## MgCN2 (R-3m)
r²SCAN+rVV10, harmonic results
softest optical mode frequency at the Γ point (r2SCAN, negative for an unstable mode): 263 1/cm
r2SCAN maximum zone-center phonon frequency without the nonanalytic correction: 2143 1/cm
r2SCAN frequency of the softest cell-doubling mode (imaginary shown as negative): 25 1/cm
frequency of the leading phonon instability in r²SCAN (negative, 0 if no mode is unstable): 0 1/cm
upper limit of the r2SCAN phonon spectrum: 2288 1/cm
centre of gravity of the r²SCAN vibrational density of states: 600 1/cm

## PrMo2Si2C (P4/mmm, tetragonal), at: M
r²SCAN, harmonic results
softest optical mode frequency at the Γ point (r2SCAN, negative for an unstable mode): 119 1/cm
r2SCAN maximum zone-center phonon frequency without the nonanalytic correction: 508 1/cm
r2SCAN frequency of the softest cell-doubling mode (imaginary shown as negative): 94 1/cm
frequency of the leading phonon instability in r²SCAN (negative, 0 if no mode is unstable): 0 1/cm
upper limit of the r2SCAN phonon spectrum: 715 1/cm
centre of gravity of the r²SCAN vibrational density of states: 266 1/cm

## NbNiSi (Pnma, orthorhombic), element: Ni
r²SCAN, harmonic results
softest optical mode frequency at the Γ point (r2SCAN, negative for an unstable mode): 115 1/cm
r2SCAN maximum zone-center phonon frequency without the nonanalytic correction: 424 1/cm
r2SCAN frequency of the softest cell-doubling mode (imaginary shown as negative): 82 1/cm
frequency of the leading phonon instability in r²SCAN (negative, 0 if no mode is unstable): 0 1/cm
upper limit of the r2SCAN phonon spectrum: 427 1/cm
centre of gravity of the r²SCAN vibrational density of states: 250 1/cm

## Mg2HgCdSe4 (I-42m)
r²SCAN+rVV10, harmonic results
softest optical mode frequency at the Γ point (r2SCAN, negative for an unstable mode): 36 1/cm
r2SCAN maximum zone-center phonon frequency without the nonanalytic correction: 283 1/cm
r2SCAN frequency of the softest cell-doubling mode (imaginary shown as negative): 25 1/cm
frequency of the leading phonon instability in r²SCAN (negative, 0 if no mode is unstable): 0 1/cm
upper limit of the r2SCAN phonon spectrum: 317 1/cm
centre of gravity of the r²SCAN vibrational density of states: 153 1/cm

## K3Hg11 (Immm, orthorhombic)
r²SCAN+rVV10, harmonic results
softest optical mode frequency at the Γ point (r2SCAN, negative for an unstable mode): -15 1/cm
r2SCAN maximum zone-center phonon frequency without the nonanalytic correction: 125 1/cm
r2SCAN frequency of the softest cell-doubling mode (imaginary shown as negative): -11 1/cm
upper limit of the r2SCAN phonon spectrum: 128 1/cm

## Pd2OCl2 (I41/amd)
r²SCAN, harmonic results
softest optical mode frequency at the Γ point (r2SCAN, negative for an unstable mode): 92 1/cm
r2SCAN maximum zone-center phonon frequency without the nonanalytic correction: 643 1/cm
r2SCAN frequency of the softest cell-doubling mode (imaginary shown as negative): -21 1/cm
frequency of the leading phonon instability in r²SCAN (negative, 0 if no mode is unstable): -21 1/cm
upper limit of the r2SCAN phonon spectrum: 647 1/cm

## Ca3Sn2N2 (I4/mmm)
r²SCAN, harmonic results
softest optical mode frequency at the Γ point (r2SCAN, negative for an unstable mode): 74 1/cm
r2SCAN maximum zone-center phonon frequency without the nonanalytic correction: 658 1/cm
r2SCAN frequency of the softest cell-doubling mode (imaginary shown as negative): 20 1/cm
frequency of the leading phonon instability in r²SCAN (negative, 0 if no mode is unstable): 0 1/cm
upper limit of the r2SCAN phonon spectrum: 658 1/cm
centre of gravity of the r²SCAN vibrational density of states: 225 1/cm

## CrVO4-III, element: Cr
harmonic phonons (r²SCAN, with PBEsol+U's Born charges) results
softest optical mode frequency at the Γ point (r2SCAN, negative for an unstable mode): 169 1/cm
r2SCAN maximum zone-center phonon frequency without the nonanalytic correction: 938 1/cm
r2SCAN frequency of the softest cell-doubling mode (imaginary shown as negative): 96 1/cm
frequency of the leading phonon instability in r²SCAN (negative, 0 if no mode is unstable): 0 1/cm
upper limit of the r2SCAN phonon spectrum: 994 1/cm
centre of gravity of the r²SCAN vibrational density of states: 430 1/cm
measured: highest zone-centre phonon 930 cm⁻¹ (powder, Raman spectroscopy)

## BaWN3 (C2/m, monoclinic)
r²SCAN, harmonic results
softest optical mode frequency at the Γ point (r2SCAN, negative for an unstable mode): 22 1/cm
r2SCAN maximum zone-center phonon frequency without the nonanalytic correction: 1300 1/cm
r2SCAN frequency of the softest cell-doubling mode (imaginary shown as negative): 24 1/cm
frequency of the leading phonon instability in r²SCAN (negative, 0 if no mode is unstable): -30 1/cm
upper limit of the r2SCAN phonon spectrum: 1303 1/cm

## Mo3Ir (Pm-3n)
r²SCAN, harmonic results
softest optical mode frequency at the Γ point (r2SCAN, negative for an unstable mode): 88 1/cm
r2SCAN maximum zone-center phonon frequency without the nonanalytic correction: 262 1/cm
r2SCAN frequency of the softest cell-doubling mode (imaginary shown as negative): -47 1/cm
frequency of the leading phonon instability in r²SCAN (negative, 0 if no mode is unstable): -47 1/cm
upper limit of the r2SCAN phonon spectrum: 272 1/cm

## cotunnite-type CaH2 (Pnma, orthorhombic)
r²SCAN, harmonic results
softest optical mode frequency at the Γ point (r2SCAN, negative for an unstable mode): 123 1/cm
r2SCAN maximum zone-center phonon frequency without the nonanalytic correction: 1168 1/cm
r2SCAN frequency of the softest cell-doubling mode (imaginary shown as negative): 86 1/cm
frequency of the leading phonon instability in r²SCAN (negative, 0 if no mode is unstable): 0 1/cm
upper limit of the r2SCAN phonon spectrum: 1204 1/cm
centre of gravity of the r²SCAN vibrational density of states: 647 1/cm

## Sc3Te2Se2 (C2/m, monoclinic), element: Sc
r²SCAN, harmonic results
softest optical mode frequency at the Γ point (r2SCAN, negative for an unstable mode): 72 1/cm
r2SCAN maximum zone-center phonon frequency without the nonanalytic correction: 257 1/cm
r2SCAN frequency of the softest cell-doubling mode (imaginary shown as negative): 40 1/cm
frequency of the leading phonon instability in r²SCAN (negative, 0 if no mode is unstable): 0 1/cm
upper limit of the r2SCAN phonon spectrum: 261 1/cm
centre of gravity of the r²SCAN vibrational density of states: 150 1/cm

## Nd3GdAl4O12 (Pm, monoclinic)
harmonic phonons (r²SCAN, with PBEsol's Born charges) results
softest optical mode frequency at the Γ point (r2SCAN, negative for an unstable mode): 61 1/cm
r2SCAN maximum zone-center phonon frequency without the nonanalytic correction: 767 1/cm
r2SCAN frequency of the softest cell-doubling mode (imaginary shown as negative): 52 1/cm
frequency of the leading phonon instability in r²SCAN (negative, 0 if no mode is unstable): 0 1/cm
upper limit of the r2SCAN phonon spectrum: 767 1/cm
centre of gravity of the r²SCAN vibrational density of states: 388 1/cm

## Al2SiTe (I-42d, tetragonal)
r²SCAN, harmonic results
softest optical mode frequency at the Γ point (r2SCAN, negative for an unstable mode): 81 1/cm
r2SCAN maximum zone-center phonon frequency without the nonanalytic correction: 470 1/cm
r2SCAN frequency of the softest cell-doubling mode (imaginary shown as negative): 62 1/cm
frequency of the leading phonon instability in r²SCAN (negative, 0 if no mode is unstable): 0 1/cm
upper limit of the r2SCAN phonon spectrum: 486 1/cm
centre of gravity of the r²SCAN vibrational density of states: 233 1/cm

## ScB3O6 (C2, monoclinic)
r²SCAN, harmonic results
softest optical mode frequency at the Γ point (r2SCAN, negative for an unstable mode): 154 1/cm
r2SCAN maximum zone-center phonon frequency without the nonanalytic correction: 1525 1/cm
r2SCAN frequency of the softest cell-doubling mode (imaginary shown as negative): -32 1/cm
frequency of the leading phonon instability in r²SCAN (negative, 0 if no mode is unstable): -32 1/cm
upper limit of the r2SCAN phonon spectrum: 1580 1/cm

## Fe3Al (Fm-3m, cubic)
r²SCAN, harmonic results
softest optical mode frequency at the Γ point (r2SCAN, negative for an unstable mode): 186 1/cm
r2SCAN maximum zone-center phonon frequency without the nonanalytic correction: 356 1/cm
r2SCAN frequency of the softest cell-doubling mode (imaginary shown as negative): 78 1/cm
frequency of the leading phonon instability in r²SCAN (negative, 0 if no mode is unstable): -64 1/cm
upper limit of the r2SCAN phonon spectrum: 367 1/cm

## Sc2PbS (R-3m, rhombohedral)
r²SCAN, harmonic results
softest optical mode frequency at the Γ point (r2SCAN, negative for an unstable mode): 76 1/cm
r2SCAN maximum zone-center phonon frequency without the nonanalytic correction: 353 1/cm
r2SCAN frequency of the softest cell-doubling mode (imaginary shown as negative): 43 1/cm
frequency of the leading phonon instability in r²SCAN (negative, 0 if no mode is unstable): 0 1/cm
upper limit of the r2SCAN phonon spectrum: 360 1/cm
centre of gravity of the r²SCAN vibrational density of states: 185 1/cm

## ScGe (Cmcm, orthorhombic)
r²SCAN, harmonic results
softest optical mode frequency at the Γ point (r2SCAN, negative for an unstable mode): 118 1/cm
r2SCAN maximum zone-center phonon frequency without the nonanalytic correction: 268 1/cm
r2SCAN frequency of the softest cell-doubling mode (imaginary shown as negative): 67 1/cm
frequency of the leading phonon instability in r²SCAN (negative, 0 if no mode is unstable): 0 1/cm
upper limit of the r2SCAN phonon spectrum: 276 1/cm
centre of gravity of the r²SCAN vibrational density of states: 186 1/cm

## K3PaO4 (Cmmm, orthorhombic)
r²SCAN, harmonic results
softest optical mode frequency at the Γ point (r2SCAN, negative for an unstable mode): -35 1/cm
r2SCAN maximum zone-center phonon frequency without the nonanalytic correction: 627 1/cm
r2SCAN frequency of the softest cell-doubling mode (imaginary shown as negative): -30 1/cm
frequency of the leading phonon instability in r²SCAN (negative, 0 if no mode is unstable): -35 1/cm
upper limit of the r2SCAN phonon spectrum: 674 1/cm

## cubic antiperovskite Mg3AsN
r²SCAN, harmonic results
softest optical mode frequency at the Γ point (r2SCAN, negative for an unstable mode): 141 1/cm
r2SCAN maximum zone-center phonon frequency without the nonanalytic correction: 560 1/cm
r2SCAN frequency of the softest cell-doubling mode (imaginary shown as negative): -49 1/cm
frequency of the leading phonon instability in r²SCAN (negative, 0 if no mode is unstable): -49 1/cm
upper limit of the r2SCAN phonon spectrum: 630 1/cm

## HfVSi (I4/mmm)
r²SCAN, harmonic results
softest optical mode frequency at the Γ point (r2SCAN, negative for an unstable mode): 117 1/cm
r2SCAN maximum zone-center phonon frequency without the nonanalytic correction: 382 1/cm
r2SCAN frequency of the softest cell-doubling mode (imaginary shown as negative): 75 1/cm
frequency of the leading phonon instability in r²SCAN (negative, 0 if no mode is unstable): 0 1/cm
upper limit of the r2SCAN phonon spectrum: 393 1/cm
centre of gravity of the r²SCAN vibrational density of states: 239 1/cm

## Sc2AsTe (P63/mmc)
r²SCAN, harmonic results
softest optical mode frequency at the Γ point (r2SCAN, negative for an unstable mode): 81 1/cm
r2SCAN maximum zone-center phonon frequency without the nonanalytic correction: 263 1/cm
r2SCAN frequency of the softest cell-doubling mode (imaginary shown as negative): 44 1/cm
frequency of the leading phonon instability in r²SCAN (negative, 0 if no mode is unstable): 0 1/cm
upper limit of the r2SCAN phonon spectrum: 263 1/cm
centre of gravity of the r²SCAN vibrational density of states: 170 1/cm

## KTa3O8 (P2_1/c, monoclinic)
r²SCAN, harmonic results
softest optical mode frequency at the Γ point (r2SCAN, negative for an unstable mode): 41 1/cm
r2SCAN maximum zone-center phonon frequency without the nonanalytic correction: 930 1/cm
r2SCAN frequency of the softest cell-doubling mode (imaginary shown as negative): 23 1/cm
frequency of the leading phonon instability in r²SCAN (negative, 0 if no mode is unstable): 0 1/cm
upper limit of the r2SCAN phonon spectrum: 935 1/cm
centre of gravity of the r²SCAN vibrational density of states: 364 1/cm

## hexagonal LiZnSb, element: Li
r²SCAN, harmonic results
softest optical mode frequency at the Γ point (r2SCAN, negative for an unstable mode): 66 1/cm
r2SCAN maximum zone-center phonon frequency without the nonanalytic correction: 262 1/cm
r2SCAN frequency of the softest cell-doubling mode (imaginary shown as negative): 24 1/cm
frequency of the leading phonon instability in r²SCAN (negative, 0 if no mode is unstable): 0 1/cm
upper limit of the r2SCAN phonon spectrum: 281 1/cm
centre of gravity of the r²SCAN vibrational density of states: 151 1/cm

## Y2BC2 (I4/mmm, tetragonal)
r²SCAN, harmonic results
softest optical mode frequency at the Γ point (r2SCAN, negative for an unstable mode): 136 1/cm
r2SCAN maximum zone-center phonon frequency without the nonanalytic correction: 1294 1/cm
r2SCAN frequency of the softest cell-doubling mode (imaginary shown as negative): 34 1/cm
frequency of the leading phonon instability in r²SCAN (negative, 0 if no mode is unstable): 0 1/cm
upper limit of the r2SCAN phonon spectrum: 1310 1/cm
centre of gravity of the r²SCAN vibrational density of states: 400 1/cm

## ThPdAl3 (I4mm, tetragonal), element: Al
r²SCAN, harmonic results
softest optical mode frequency at the Γ point (r2SCAN, negative for an unstable mode): 90 1/cm
r2SCAN maximum zone-center phonon frequency without the nonanalytic correction: 356 1/cm
r2SCAN frequency of the softest cell-doubling mode (imaginary shown as negative): 72 1/cm
frequency of the leading phonon instability in r²SCAN (negative, 0 if no mode is unstable): 0 1/cm
upper limit of the r2SCAN phonon spectrum: 356 1/cm
centre of gravity of the r²SCAN vibrational density of states: 204 1/cm

## Sr2Ag5Ga5 (Pmmm, orthorhombic)
r²SCAN, harmonic results
softest optical mode frequency at the Γ point (r2SCAN, negative for an unstable mode): 53 1/cm
r2SCAN maximum zone-center phonon frequency without the nonanalytic correction: 191 1/cm
r2SCAN frequency of the softest cell-doubling mode (imaginary shown as negative): 32 1/cm
frequency of the leading phonon instability in r²SCAN (negative, 0 if no mode is unstable): 0 1/cm
upper limit of the r2SCAN phonon spectrum: 213 1/cm
centre of gravity of the r²SCAN vibrational density of states: 105 1/cm

## Y2ZnN (Cmcm, orthorhombic), element: Zn
r²SCAN, harmonic results
softest optical mode frequency at the Γ point (r2SCAN, negative for an unstable mode): 69 1/cm
r2SCAN maximum zone-center phonon frequency without the nonanalytic correction: 415 1/cm
r2SCAN frequency of the softest cell-doubling mode (imaginary shown as negative): -6 1/cm
upper limit of the r2SCAN phonon spectrum: 475 1/cm

## LiGdCuTe4 (Pmm2)
r²SCAN+rVV10, harmonic results
softest optical mode frequency at the Γ point (r2SCAN, negative for an unstable mode): 28 1/cm
r2SCAN maximum zone-center phonon frequency without the nonanalytic correction: 483 1/cm
r2SCAN frequency of the softest cell-doubling mode (imaginary shown as negative): 12 1/cm
frequency of the leading phonon instability in r²SCAN (negative, 0 if no mode is unstable): 0 1/cm
upper limit of the r2SCAN phonon spectrum: 485 1/cm
centre of gravity of the r²SCAN vibrational density of states: 127 1/cm

## KIO3 (R3c)
r²SCAN, harmonic results
softest optical mode frequency at the Γ point (r2SCAN, negative for an unstable mode): 31 1/cm
r2SCAN maximum zone-center phonon frequency without the nonanalytic correction: 795 1/cm
r2SCAN frequency of the softest cell-doubling mode (imaginary shown as negative): 20 1/cm
frequency of the leading phonon instability in r²SCAN (negative, 0 if no mode is unstable): 0 1/cm
upper limit of the r2SCAN phonon spectrum: 812 1/cm
centre of gravity of the r²SCAN vibrational density of states: 282 1/cm

## K2CdSnO4 (C2, monoclinic)
r²SCAN, harmonic results
softest optical mode frequency at the Γ point (r2SCAN, negative for an unstable mode): 103 1/cm
r2SCAN maximum zone-center phonon frequency without the nonanalytic correction: 664 1/cm
r2SCAN frequency of the softest cell-doubling mode (imaginary shown as negative): 17 1/cm
frequency of the leading phonon instability in r²SCAN (negative, 0 if no mode is unstable): 0 1/cm
upper limit of the r2SCAN phonon spectrum: 688 1/cm
centre of gravity of the r²SCAN vibrational density of states: 258 1/cm

## TiSnO4 (P-421m)
r²SCAN, harmonic results
softest optical mode frequency at the Γ point (r2SCAN, negative for an unstable mode): 90 1/cm
r2SCAN maximum zone-center phonon frequency without the nonanalytic correction: 784 1/cm
r2SCAN frequency of the softest cell-doubling mode (imaginary shown as negative): 48 1/cm
frequency of the leading phonon instability in r²SCAN (negative, 0 if no mode is unstable): 0 1/cm
upper limit of the r2SCAN phonon spectrum: 788 1/cm
centre of gravity of the r²SCAN vibrational density of states: 380 1/cm